DFT results

| formula | space group | case | method | cell volume per atom [A^3/atom] | observed |
|---|---|---|---|---|---|
| LiAuRe<sub>2</sub>O<sub>8</sub> | I-4 | - | SevenNet-l3i5 (machine-learned potential) | 14.5 | - |
| WTiV2O8 | P2/m | -3% uniaxial strain along [001] | MACE-MPA-0 (machine-learned potential) | 11.0 | - |
| CaF2 | Fm-3m | +2% uniaxial strain along [001] | r²SCAN+D3(BJ) | 13.5 | unstrained CaF2 (Fm-3m): volume = 13.58 Å³/atom (diffraction) |
| Cs2SnBr3I3 | Fmm2 | +2.25% biaxial strain in the (001) plane | PET-MAD-S 1.6+D3(BJ) (machine-learned potential) | 40.0 | - |